We ran PBEsol on IrAlS (Pmn2$_{1}$, orthorhombic) and found that its atomic volume is 16.0 Å3/atom.

When LuNbS4 (No. 15) is calculated with HSE06, the calculated minimum direct energy gap is 1.149 eV.

When Rb$_{2}$TaSI$_{5}$ (I4mm, tetragonal) (in the Rb$_{2}$TaSBr$_{5}$ lattice) is calculated with PBEsol, the calculated energy band gap is 0.31 eV.

We ran r2SCAN on Ga2B2AsBi3 (C2) and found that its density is 7.603 g/cm³, its ⟨d$_{NN}$⟩ is 2.317 Å, its a-axis lattice constant is 12.51 Å, its unit-cell parameter b is 5.817 Å, its unit cell dimension c is 5.774 Å and its cell angle beta (conventional cell) is 116.2 °.

When ZnCd2 (Fm-3m) is calculated with optB88-vdW, the modulus of rigidity (Hill average) is 11.74 GPa, the VRH Young's modulus is 32.30 GPa, the elastic stiffness c11 is 57.10 GPa, the elastic stiffness c12 is 36.24 GPa, the elastic stiffness c44 is 12.71 GPa and the Hill-averaged Poisson ratio is 0.375.

When AuAlI$_{4}$ (I$\bar{4}$, tetragonal) is calculated with LDA, the atomic volume is 35.2 Å3/atom.

When V$_{6}$CoSe$_{2}$ (P$\bar{6}$2m, hexagonal) is calculated with MACE-MPA-0 (machine-learned potential), the modulus of rigidity (Hill average) is 53.71 GPa, the VRH Young's modulus is 144.3 GPa, the elastic stiffness c11 is 219.4 GPa, the elastic stiffness c12 is 135.6 GPa, the elastic stiffness c13 is 117.9 GPa and the elastic stiffness c33 is 204.3 GPa.

We ran r2SCAN on Ga$_{4}$AsP$_{2}$Sb (I$\bar{4}$, tetragonal) and found that its E$_{form}$ is -0.40 eV atom⁻¹.

We ran HSE06 on Ti$_{3}$AlN (P4/mbm, tetragonal) and found that its calculated energy band gap is 0.00 eV.

When Sr$_{4}$ZnIn (P4/mmm, tetragonal) (under uniaxial strain of -1.2% in the [001] direction) is calculated with r2SCAN, the lowest optical-branch frequency at the BZ center (negative for an imaginary mode) is 34.48 cm⁻¹.

We ran MACE-MPA-0 (machine-learned potential) on LaRuRh$_{2}$B (P4/mmm, tetragonal) and found that its E$_{form}$ is -0.52 eV atom⁻¹.

We ran r2SCAN on PbTe (P63/mmc) (-2.4% biaxial strain in the (11-20) plane) and found that its energy difference ΔE with respect to the unstrained lattice is 8.364 meV atom⁻¹ and its average in-plane stress (σ$_{xx}$ + σ$_{yy}$)/2 (tensile > 0) is -1.560 GPa.

When InAlAsSb (P222$_{1}$, orthorhombic) is calculated with r2SCAN, the a-axis lattice constant is 6.124 Å, the unit-cell parameter b is 6.133 Å, the unit cell dimension c is 6.116 Å, the density is 4.894 g/cm³ and the ⟨d$_{NN}$⟩ is 2.589 Å.

When Pb$_{3}$ZnSTe$_{2}$Se (Pm, monoclinic) (under uniaxial strain of +2.4% in the [001] direction) is calculated with r2SCAN, the calculated minimum direct energy gap is 1.083 eV.

When hexagonal cadmium telluride ((11$\bar{2}$0) in-plane biaxial strain of +3%, no out-of-plane cell relaxation) is calculated with HSE06, the calculated minimum direct energy gap is 1.246 eV, the energy difference ΔE with respect to the unstrained lattice is 16.74 meV atom⁻¹ and the average in-plane stress (σ$_{xx}$ + σ$_{yy}$)/2 (tensile > 0) is 2.373 GPa. Measurements on CdTe (P63mc) find a band gap of 1.47 eV (film, UV-Vis absorption).

We ran CHGNet 0.3.0 (machine-learned potential) on In$_{2}$AlP$_{3}$ (P$\bar{3}$m1, trigonal) (-1% biaxial strain parallel to (0001)) and found that its atomic volume is 19.7 Å3/atom.

When Cd4S3Se (I4/mmm) (+2% uniaxial strain along [100]) is calculated with r2SCAN, the lowest optical-branch frequency at the BZ center (negative for an imaginary mode) is 38.94 cm⁻¹.

When Ba2Ge (Fm-3m) is calculated with PET-OMAD-S (machine-learned potential), the bulk modulus B is 22 GPa.

When AlGa$_{3}$P$_{4}$ (P3m1, trigonal) is calculated with r2SCAN, the lowest optical-branch frequency at the BZ center (negative for an imaginary mode) is 67.93 cm⁻¹.

We ran HSE06 on YTiB4 (No. 191) and found that its E$_{form}$ is -0.86 eV atom⁻¹.

We ran r2SCAN on NaBaSb (P4/nmm, tetragonal) and found that its atomic volume is 35.6 Å3/atom.

When fct CoPt is calculated with OFR2, the atomic volume is 13.0 Å3/atom. Experimentally, CoPt (P4/mmm) has a volume of 13.34 Å³/atom (diffraction).

We ran WC on RbLiTeF6 (P312) and found that its E$_{form}$ is -2.47 eV atom⁻¹.

When InGa$_{2}$AlAs$_{4}$ (Pmm2, orthorhombic) (+0.8% biaxial strain parallel to (100)) is calculated with SOGGA (remark: without LO-TO splitting), the highest phonon wavenumber at q = 0 (without LO–TO splitting) is 364 cm⁻¹.